Calculated properties

| compound | symmetry | system | functional | remark | net magnetic moment [μB per atom] | measured |
|---|---|---|---|---|---|---|
| NaLiNiO2 | #156 | - | HSE06 | - | 0.40 | - |
| Ca2MnBiO6 | #12 | - | LDA | not the ground state | 0.30 | - |
| MgVN2 | R-3m | (11-20) surface, 4.3 Å film | r2SCAN | - | 0.08 | - |
| BaFe2Si2 (1 0 1) | #139 | 11.4 Å thick film | LDA | doubtful: the result may owe much to the strain of another method's geometry | 0.58 | - |
| MnCo4Ni8 | C2/m | (100) surface, 11.7 Å film | r2SCAN | - | 1.31 | - |
| Mn4CoPd2Ni | #139 | - | HSE06 | - | 2.38 | - |
| CrZn4 | - | (110) slab, approximately 13 Å thick, {210} in cubic notation | HSE06 | - | 0.76 | - |
| Co3Ni | #59 | - | optB88-vdW | - | 1.36 | - |
| CrSbSe | P213 | (001) surface, 12.6 Å film | HSE06 | - | 1.00 | - |
| L12 CrPt3 | #221 | - | LDA | - | 0.64 | net moment = 0.63 μB/atom (from the magnetisation, on an annealed alloy) |
| MgFe2 (10-10) | #194 | 12.4 Å thick film | WC | - | 1.57 | - |
| Fe5AlSi4 (1 0 1) | #123 | 10.8 Å thick film | r2SCAN | - | 0.36 | - |
| TiCrIrZn (1 1 0) | #216 | 4.3 Å thick film | vdW-DF-cx+SOC | - | 0.80 | - |
| TaCo5Al4 (1 0 1) | #123 | 8.2 Å thick film | mBEEF | - | 0.44 | - |
| rock-salt neptunium arsenide (0 0 1) | - | 5.7 Å thick film | PBEsol+SOC | - | 1.77 | - |
| Co4NiCu (11-20) | #156 | 7.4 Å thick film | HSE06 | doubtful: the run may have ended in a false, metastable or unconverged electronic or spin state | 1.47 | - |